First-principles data

compound & space group & case & method & remark & result & observed \\
\hline
CdGa2O4 spinel & - & - & GFN1-xTB (tight binding) & - & V/N 12.3 Å³/atom & - \\
HfSi3O8 & C2 & - & DFT-HSE06 & - & computed lowest direct bandgap 6.778 eV & - \\
monoclinic ZrO2 & - & +1% strain applied along the [010] axis & DFT-PBEsol & - & V/N 11.7 Å³/atom & unstrained ZrO2 (P21/c): volume = 11.73 Å³/atom (298 K, diffraction) \\
Al2PBi & R3m & +0.75% biaxial strain in the (11-20) plane & DFT-PBE & - & out-of-plane strain normal to (11-20) -0.470 % & - \\
WMnCo2P2 & Pmn21 & - & MACE-MPA-0 (machine-learned potential) & - & ΔEf -0.55 eV per atom & - \\
normal spinel Mg2TiO4 & Fd-3m & - & rigid-ion Morse (force field) & - & V/N 10.8 Å³/atom & - \\
ordered Mg0.25Cd0.25Zn0.5S & P3m1 & uniaxial strain ∥ [11-20]: +1.5%, transverse dimensions constant & PBE0@PBE & - & computed lowest direct bandgap 3.259 eV & - \\
MoSTe & P-3m1 & -0.8% biaxial strain parallel to (0001) & DFT (LDA) & - & energy difference ΔE with respect to the unstrained lattice 1.900 meV/atom; avg. in-plane stress (+ = tension) -1.868 GPa & - \\
ordered Ti0.5Zr0.5SSe & P3m1 & - & PBE+D3(BJ) & without LO-TO splitting & maximum zone-center phonon frequency (no LO-TO splitting) 338 1/cm & - \\
ordered Hf0.25Zr0.75O2 & C222 & - & DFT (LDA) & - & bulk modulus B0 197 GPa & - \\
VFe3N & Pm-3m & - & SevenNet-l3i5 (machine-learned potential) & - & V/N 10.2 Å³/atom & - \\
Sb2STe2 & R3m & at 3 gigapascals & PBE+D3 & - & computed energy gap 0.19 eV & - \\